## CoCu2Al8(001) surface in #12, film thickness 14.9 Å
HSEsol results
calculated band gap: 0.00 eV

## LuFe2 in #194, substitutional Ti impurity at the Lu site, 25% Ti-doped
DFT-r2SCAN results
remark: doubtful
near-Fermi-level density of states (DOS, window half-width ≈ 0.4 eV): 0.764 states/eV per atom
spin polarization P close to the Fermi level: -47.67 %
total spin moment per cell: 13.98 Bohr magnetons
highest spin magnetic moment among all atomic sites: 2.543 Bohr magnetons

## CoNi4Cu5 in #12
MACE-MPA-0 (machine-learned potential) results
E_f: 0.05 eV/atom

## La2Ni2Pd4B in I4/mmm
MACE-MPA-0 (machine-learned potential) results
C11: 124.5 GPa
C12: 125.6 GPa
C13: 80.44 GPa
C33: 139.0 GPa
C44: 25.10 GPa
frequency of the highest optical mode at Γ in the computed cell: 541.8 cm-1

## YAgSnTe3(010) surface in #11, film thickness 8.5 Å
vdW-DF2 results
remark: doubtful: it includes the strain energy of another functional's geometry
surface energy: 0.28 J/m^2

## KZnAs in #187, substitutional P impurity at the As site, substituted fraction x = 1/12
AM05 results
remark: doubtful: it includes the strain energy of another functional's geometry
energy of substitution: 0.01 eV

## CsGaSe2 in #15, substitutional Si impurity at the Ga site, substituted fraction x = 1/8
DFT-PBEsol results
energy of substitution: 1.57 eV

## Pt7Ag in #225, neutral Pt vacancy (next to 2 Ag and 10 Pt), 32-site supercell
TM results
near-Fermi-level density of states (DOS, window half-width ≈ 0.4 eV): 1.200 states/eV per atom

## Hf4SSe6Te in Cm, sheet, 1 layer
r²SCAN+D3(BJ)-ATM results
cleaving energy: 0.25 J/m^2

## MoSSe in #160, nanosheet, 1-layer
HSE06+D3 results
calculated band gap: 2.18 eV
experiment: MoSSe (P3m1): optical gap 1.78 eV (film, 1 layer, 0 K, photoluminescence of the neutral exciton)

## Ni9Ge2As in #123, substitutional Si impurity at the Ge site, substituted fraction x = 1/8
r²SCAN+SOC results
remark: doubtful: the average over energy may be far from the value at the Fermi level itself, and can even change the other way
near-Fermi-level density of states (DOS, window half-width ≈ 0.4 eV): 0.640 states/eV per atom

## CoPt in P4/nmm, (101) surface, 10.0 Å film
HSE12s results
remark: doubtful: the cells may be in different spin or electronic states, so their differences needn't come from the stated change
net spin moment: 1.26 μ_B/atom